Formula & Space group & System & Method & Remark & Volume [Å3/atom] & expt. \\
\hline
ZrNbN2 & Imma & - & DFT (r2SCAN) & - & 11.4 & - \\
AlNi$_{3}$Fe$_{3}$Sb & Amm2 & - & SevenNet-l3i5 (machine-learned potential) & - & 12.6 & - \\
MnS$_{2}$ & Pa-3 & - & DFT (LDA) & - & 13.1 & - \\
Al$_{2}$B$_{2}$N$_{3}$P & Amm2 & - & PET-OMAD-S (machine-learned potential) & - & 9.9 & - \\
polar orthorhombic ZrO$_{2}$ & - & +2.25% uniaxial strain along [001] & rigid-ion Morse (force field) & - & 11.6 & unstrained ZrO2 (Pca21): volume 11.28 Å³/atom (diffraction) \\
Zn$_{2}$SnMgO$_{4}$ & P-42m & - & DFT-PBEsol & - & 13.5 & - \\
BiTlCs$_{2}$Br$_{6}$ & Fm-3m & +1.5% biaxial strain in the (001) plane & DFT-PBE & - & 45.3 & - \\
ordered Mg$_{0.5}$Cd$_{0.25}$Zn$_{0.25}$S & I-42m & -1.2% biaxial strain in the (001) plane & DFT (LDA) & - & 21.7 & - \\
rock-salt SnSe & Fm-3m & - & SCAN & - & 27.3 & volume 27.27 Å³/atom (diffraction) \\
CuLi$_{2}$ & R3m & - & PET-OMAD-S (machine-learned potential) & - & 13.8 & - \\
NaFeSn2O6 & C2/c & - & DFT-PBEsol & not the ground state & 13.9 & - \\
Ga5P2As2Sb & R3m & - & PET-OMAD-S (machine-learned potential) & - & 22.7 & - \\
Be2ZnCl6 & C222 & - & DFT-PBEsol & - & 27.5 & - \\
PdBa$_{4}$O$_{6}$ & R-3c & +0.8% biaxial strain in the (10-10) plane & LAK & - & 18.3 & - \\
ordered BaZr$_{0.5}$Ti$_{0.5}$O$_{3}$ & P4mm & -1.5% biaxial strain in the (110) plane & DFT-PBE & - & 13.9 & - \\
osbornite (TiN) & - & - & DFT-PBEsol & - & 9.3 & volume 9.49 Å³/atom (diffraction) \\
AlIn$_{2}$Sb$_{3}$ & P-3m1 & - & PET-OMat-S (machine-learned potential) & - & 27.4 & - \\
WMoGeSi3 & Pm & +2% biaxial strain in the (001) plane & DFT-PBEsol & - & 14.2 & - \\
In$_{2}$B$_{3}$As$_{5}$ & Imm2 & - & DFT (r2SCAN) & - & 18.7 & - \\
TiBiFe2O6 & R3 & - & PET-OMat-S (machine-learned potential) & - & 12.2 & - \\
Ru4PbSi3 & R3 & - & rSCAN & - & 14.6 & - \\
WAl5 & P6322 & - & EAM (force field) & - & 16.9 & - \\
FeF$_{2}$ & P4$_{2}$/mnm & - & DFT-PBEsol & - & 11.8 & volume 12.16 Å³/atom (diffraction) \\
cubic ZrBaO$_{3}$ & Pm-3m & started as P4mm & DFT-PBEsol & - & 14.7 & volume 14.73 Å³/atom (diffraction) \\